## Li3GaN2 (Ia-3), -3% biaxial strain in the (110) plane
SG4 results
direction-averaged hole mass m_h (harmonic mean): 0.705 mₑ

## Na5InF8 (R-3m), started as R-3m
PBEsol+D3(BJ) results
calculated lowest direct band-gap energy E_dir: 4.316 eV

## C14H12N2Se4 (P-1), at 2 GPa
LDA results
direction-averaged hole mass m_h (harmonic mean): 2.354 mₑ

## C18H10Br2N2O4 (P2_1/c)
HSE06+D3(BJ) results
calculated lowest direct band-gap energy E_dir: 2.405 eV

## SnZnSSe (P63mc)
HSE06 results
calculated lowest direct band-gap energy E_dir: 1.749 eV
direction-averaged hole mass m_h (harmonic mean): 0.573 mₑ

## ordered Mg0.25Zn0.75O (Pm), +1.5% uniaxial strain along [001]
HSE06@PBE results
calculated lowest direct band-gap energy E_dir: 3.088 eV
experimental value: Mg0.25Zn0.75O (alloy, P63mc): band gap 3.83 eV (film, optical absorption)

## HfIrNiSi2 (Cccm), on the lattice of HfCoNiSi2
GGA-PBEsol results
D(E) averaged from about 0.2 eV below to about 0.2 eV above E_F: 0.362 states/eV per atom

## Nb3ZnIn2 (P4/mmm)
SG4 results
calculated energy gap: 0.00 eV

## BeCu2ZrS4 (I-42m)
r²SCAN results
calculated density: 4.021 g/cm3
average distance from each atom to its closest neighbor: 2.207 Å
cell length a: 5.366 Å
lattice constant c: 10.20 Å
average nearest-neighbor distance at the 4-coordinate Zr site: 2.443 Å

## In3GaAs2Sb2 (Amm2)
PET-OMat-S (machine-learned potential) results
lowest Γ-point phonon frequency excluding acoustic modes (imaginary reported as negative): 33.21 cm-1

## CdZn3SnO6 (R3m)
GGA-PBEsol results
remark: without LO-TO splitting
ω_max(Γ): 595 cm-1

## TiS2, sheet
LDA results
remark: without LO-TO splitting
ω_max(Γ): 394 cm-1